DFT-r2SCAN predicts that MoSi2-type Hf2Cu has an energy of formation of -0.15 eV per atom.
GW (G₀W₀@PBE) gives ordered Ga0.5Al0.5N (No. 156) (+2.4% biaxial strain parallel to (0001), zero out-of-plane strain) a computed band gap of 3.82 eV.
DFT (LDA) gives SbVS4 (No. 187) a net moment of 0.10 μB per atom.
DFT-PBEsol predicts that alpha-MoSi2 (I4/mmm) (at 6 GPa) has a lattice constant a of 3.165 Å, a lattice constant c of 7.771 Å, a density of 6.492 g/cm³, a mean distance to the nearest neighbour of 2.574 Å, a shortest distance from Mo to its first shell of neighbours of 2.581 Å and a longest distance from Mo to its first shell of neighbours of 2.600 Å. In experiments on MoSi2 (C11, tetragonal, I4/mmm) at ambient pressure, the density is 6.24 g/cm³ (X-ray). In experiments on MoSi2 (C11b, I4/mmm) at ambient pressure, a = 3.206, c = 7.845 Å.
SCAN predicts that Ag2H2PCl (No. 38) (P = 12 GPa) has a density of states within about 0.2 eV of the Fermi level of 0.057 states/eV per atom.
PET-OMAD-S+D3(BJ) (machine-learned potential) predicts that InGaAl2Sb4 (P1) (Cm order with 54% unlike pairs) has an energy relative to the Cm order with 46% unlike pairs of 1.766 meV/atom.
DFT-PBE gives ZrTiO4 (P2/c) a volume of 13.1 Å³ per atom.
DFT-PBE gives AgAu2Sn (No. 216) (using the AgCu2Sn cell parameters) a density of states within about 0.2 eV of the Fermi level of 0.222 states/eV per atom and a mean Fermi velocity of 11.01 10⁵ m/s.
DFT-PBEsol predicts that a sheet of WSSe (+2% uniaxial strain along the shortest lattice vector) has a computed band gap of 1.70 eV.
r2SCAN0 gives zinc-blende zirconium carbide (No. 216) a computed band gap of 1.66 eV.
WC gives AuCu3-type YIn3 (No. 221) a volume of 23.9 Å³ per atom. In the lab, it shows a volume of 24.33 Å³/atom (diffraction).
DFT-r2SCAN gives LaCrTeO6 (No. 163) (uniaxially strained by +2.25% along [11-20]) a volume of 13.5 Å³ per atom.
DFT-r2SCAN predicts that H2HgSnO4 (No. 26) (+2% biaxial strain parallel to (001), zero out-of-plane strain) has a mean distance to the nearest neighbour of 1.460 Å, a shortest distance from Hg to its first shell of neighbours of 2.281 Å and a longest distance from Hg to its first shell of neighbours of 2.664 Å.
PBE+U predicts that Ti2V4O9 (No. 165) has a lattice constant a of 5.140 Å and a lattice constant c of 14.23 Å.
DFT (LDA) predicts that WMo (Amm2) (+1.5% uniaxial strain along [010]) has a density of states within about 0.2 eV of the Fermi level of 0.539 states/eV per atom.
DFT-r2SCAN gives ReMoO6 (P4/mmm) (at 2.5 GPa) a volume of 13.4 Å³ per atom.
DFT-PBE predicts that In5Bi3 (No. 140) (uniaxially strained by -1.5% along [110]) has a density of states within about 0.4 eV of the Fermi level of 0.524 states/eV per atom, an energy relative to the unstrained cell of 0.875 meV/atom and a uniaxial stress, positive in tension of -0.475 GPa.
DFT-PBE gives ordered PdSe0.5Te0.5 (No. 187) a density of states within about 0.2 eV of the Fermi level of 0.550 states/eV per atom, a shear modulus (Hill average) of 11.40 GPa, a Young's modulus (Hill average) of 33.01 GPa, an elastic constant C11 of 124.6 GPa, an elastic constant C12 of 106.8 GPa and an elastic constant C13 of 81.59 GPa.
DFT-r2SCAN predicts that CdZn2Te3 (No. 156) (uniaxially strained by +2% along [1-100]) (remark: doubtful) has a static permittivity of 10.9.
PBEsol+U gives CuInS2 (copper indium sulfide) (No. 194) (remark: without LO-TO splitting) a top optical phonon of 442 cm⁻¹. Experimentally, CuInS2 (I-42d) has a highest zone-centre phonon of 328 cm⁻¹ (infrared spectroscopy).
DFT-PBEsol predicts that ordered PbSe0.5Te0.5 (No. 166) (ε_biax = -1% in the (0001) plane) has a lattice constant a of 4.391 Å, a lattice constant c of 21.95 Å, a density of 8.440 g/cm³, a mean distance to the nearest neighbour of 3.093 Å, a shortest distance from Pb to its first shell of neighbours of 3.058 Å and a longest distance from Pb to its first shell of neighbours of 3.198 Å.
DFT-PBEsol predicts that ordered Hf0.5Ti0.5O2 (No. 8) has an energy of formation of -3.27 eV per atom. In the lab, HfTiO4 (orthorhombic alpha-PbO2 type, disordered, Pbcn) shows a formation enthalpy of -2034 kJ/mol (powder, 298 K, oxide-melt solution calorimetry with tabulated oxide enthalpies).
PBEsol0 gives ScGe2SbTe5 (No. 156) a computed band gap of 1.26 eV.
vdW-DF-cx gives ordered TiGe0.5Si1.5 (No. 5) a density of states within about 0.2 eV of the Fermi level of 0.361 states/eV per atom.